First-principles data

PBEsol gives chalcopyrite cadmium tin phosphide (biaxially strained by -2% in the (100) plane) a volume of 25 Å³ per atom.
PBEsol predicts that CuTi₄Al₅ (P4/mmm, No. 123) has a volume of 15 Å³ per atom.
OFR2 gives Pb₃MgO (Pm3̄m, No. 221) a volume of 24 Å³ per atom.
PBEsol predicts that Ni₂GeSi (Pmc2₁, No. 26) (uniaxial [100] strain of -0.8%) has a volume of 12 Å³ per atom.
PBEsol predicts that PdZn (Pmmn) has a volume of 14 Å³ per atom. Measurements on PdZn (P4/mmm) find a volume of 14.06 Å³/atom (diffraction).
MACE-MPA-0 (machine-learned potential) predicts that Ti₂RuNiBi₂ (I4̄2d, No. 122) has a volume of 20 Å³ per atom.
r2SCAN+D3(BJ) gives β-gallium(II) sulfide a volume of 21 Å³ per atom. Experimentally, GaS (P63/mmc) has a volume of 21.57 Å³/atom (diffraction).
PBEsol predicts that Zn₈S₅Se₂Te (P3m1, No. 156) (biaxially strained by -0.75% in the (0001) plane) has a volume of 21 Å³ per atom.
MACE-MPA-0 (machine-learned potential) gives CdCo2AsP (I4mm) a volume of 15 Å³ per atom.
BEEF-vdW gives GaBPAs (R3m, No. 160) (biaxially strained by +2.4% in the (0001) plane) a volume of 18 Å³ per atom.
PET-OMAD-S (machine-learned potential) predicts that Ca2ZnNSb (P21/m) (+1% biaxial strain in the (100) plane) has a volume of 22 Å³ per atom.
PBEsol predicts that Cs₂NaInClF₅ (I4mm, No. 107) has a volume of 20 Å³ per atom.